Simulation summary

r2SCAN+U gives Fe4B6O13 [No. 186] an average volume per atom of 8.7 Å³/atom.

optB86b-vdW gives PdPtI4 [No. 2] an average volume per atom of 32.6 Å³/atom.

r2SCAN meta-GGA predicts that Li2MnTeO6 [No. 148] has an average volume per atom of 10.3 Å³/atom.

r2SCAN meta-GGA gives Cu3MnCr4O12 [No. 204] an average volume per atom of 9.3 Å³/atom.

r2SCAN meta-GGA gives CsLi2F3 [Cmc21] an average volume per atom of 14.3 Å³/atom.

r2SCAN meta-GGA gives AlVO3 [No. 148] an average volume per atom of 9.2 Å³/atom.

r2SCAN meta-GGA gives Cu5Mn4F18 [No. 5] an average volume per atom of 12.0 Å³/atom.

r2SCAN+rVV10 predicts that Cs3VF6 [No. 87] has an average volume per atom of 20.4 Å³/atom.

r2SCAN meta-GGA gives Na7LiO4 [P-43m] an average volume per atom of 13.2 Å³/atom.

r2SCAN+rVV10 predicts that NbI4Br [No. 79] has an average volume per atom of 39.5 Å³/atom.

r2SCAN meta-GGA gives Tl2SrCl4 [No. 123] an average volume per atom of 28.9 Å³/atom.

r2SCAN meta-GGA gives W3Mn3Be2B [No. 189] an average volume per atom of 10.8 Å³/atom.

r2SCAN+U gives MnGeO3 [No. 161] an average volume per atom of 9.9 Å³/atom. Experimentally, MnGeO3 (Pbca) has a volume of 12.07 Å³/atom (diffraction).

r2SCAN meta-GGA gives Lu5Nb3Ir6B4 [No. 47] an average volume per atom of 15.2 Å³/atom.

HSE06 hybrid DFT predicts that BaPbZrO4 [No. 8] has an average volume per atom of 16.4 Å³/atom.

r2SCAN meta-GGA predicts that K2LiBO3 [No. 5] has an average volume per atom of 13.8 Å³/atom. Measurements on K2LiBO3 (C2) find a volume of 13.66 Å³/atom (diffraction).

r2SCAN meta-GGA predicts that Co9Ni7H4 [No. 164] has an average volume per atom of 8.9 Å³/atom.

r2SCAN+rVV10 predicts that GaI [No. 62] has an average volume per atom of 31.4 Å³/atom.

r2SCAN meta-GGA predicts that La2RuSn2 [C2/m] has an average volume per atom of 27.5 Å³/atom.

r2SCAN+U gives LaCeSc2O6 [No. 26] an average volume per atom of 13.2 Å³/atom.

r2SCAN meta-GGA predicts that NaCr5Se8 [No. 12] has an average volume per atom of 21.2 Å³/atom.

r2SCAN meta-GGA gives Au3Sb [No. 221] an average volume per atom of 19.4 Å³/atom.

r2SCAN meta-GGA predicts that Ca2CoH5 [No. 107] has an average volume per atom of 10.7 Å³/atom.

r2SCAN meta-GGA predicts that TlPuO3 [No. 127] has an average volume per atom of 16.2 Å³/atom.